Simulation summary

Crystal	Symmetry	Functional	V/N [A^3/atom]	lab value
EuF2	Fm-3m	revPBE+D3	17.0	volume = 16.23 Å³/atom (diffraction)
Br2 Mg1	P-3m1	r2SCAN0	27.8	-
Ge1 Te4 Zr1	Cmc21	PBEsol	28.7	volume = 29.04 Å³/atom (150 K, diffraction)
TlAgSe2	P-31m	PBEsol	27.3	volume = 28.01 Å³/atom (diffraction)
B2 O10 Pb4 S1	P21/c	r2SCAN+D4	14.6	volume = 14.55 Å³/atom (294 K, diffraction)
CsCl-type RhGa	-	r2SCANh	13.4	volume = 13.55 Å³/atom (diffraction)
monazite-type CePO4	-	r2SCAN+rVV10	12.4	volume = 12.45 Å³/atom (diffraction)
Eu	Im-3m	r2SCAN	42.6	-
As1 K3 S11 Ta2	Cc	LAK	25.7	volume = 24.22 Å³/atom (100 K, diffraction)
B1 PbTe	-	r2SCAN+D3	34.2	volume = 33.90 Å³/atom (diffraction)
Cs1 Cu1 S3 Zr1	Cmcm	PBE	24.5	-
Cd1 Cs1 Se3 Tb1	Cmcm	r2SCAN+rVV10	31.1	volume = 31.23 Å³/atom (153 K, diffraction)
Au2 Y1	I4/mmm	LAK	22.4	-
Ca3Ga3TaSi2O14	P321	MS2	12.3	volume = 12.35 Å³/atom (diffraction)
rock-salt LiH	-	rev-vdW-DF2	8.0	volume = 8.45 Å³/atom (diffraction)
O18 Pb2 Se5 V3	Pnma	PBE0	15.1	volume = 14.74 Å³/atom (293 K, diffraction)